formula	symmetry	system	theory	remark	result	observed
bcc Ta	-	W_Ta defect, 1 in 32	PBEsol	-	density of states within about 0.4 eV of the Fermi level 1.230 states/eV per atom	-
NiSb2	Pnnm	(010) surface, 12.8 Å film	PBE	-	surface energy 0.75 J/m2	-
GaAlB3N5	#160	O_N defect (site 3 of 5), 5% O	PBEsol	doubtful	largest spin moment on one atom 0.293 μB	-
Ge3Si7	Imm2	-	PET-OMat-S (machine-learned potential)	-	shear modulus (Hill average) 56.58 GPa; Young's modulus (Hill average) 136.4 GPa	-
NiAuSn2(11-20) slab	#164	4.2 Å film	r2SCAN	-	work function 4.40 eV	-
Nb2O5	#11	nanosheet, 2 layers	PBE+D3(BJ)	doubtful	hole mass (harmonic mean over directions) 4.631 m_e	-
Sn2Ge2S4TeSe3	-	nanosheet	PBE+D3(BJ)	-	density of states within about 0.4 eV of the Fermi level 0.160 states/eV per atom	-
MgZn2S2Se(11-20) slab	#156	7.9 Å film	HSE06@PBE	-	ionization energy 6.85 eV	-
In2PAs	P3m1	(11-20) surface, 6.3 Å film	HSE06@PBE	-	electron affinity 4.02 eV	-
ordered Ga0.2Al0.8P(100) slab	#82	17.3 Å film	MS2	-	calculated smallest direct gap 1.512 eV	-
ScInGaN3	#156	-	RPBE	doubtful: it includes the strain energy of another functional's geometry	formation energy -0.47 eV/atom	-
Ti2VN3(001) slab	#139	18.8 Å film	r2SCAN+rVV10	-	work function 3.13 eV	-
wurtzite InSb(11-20) slab	#186	4.6 Å film	HSE03	-	ionization energy 5.32 eV	InSb (F-43m): ionisation energy = 4.77 eV
Lu3AlO6	#148	-	PBEsol	-	mean electron effective mass 0.39 m_e	-
zincblende HgS(110) slab	-	12.5 Å film	HSE06	-	calculated band gap 1.25 eV	HgS (F-43m): optical gap = 0.54 eV (film, absorption edge from transmission and reflection)
ordered Ta0.25Nb0.75N	#187	C_N defect (next to 3 Nb and 3 Ta), 1 in 16	SevenNet-0 (machine-learned potential)	-	substitution energy 0.35 eV	-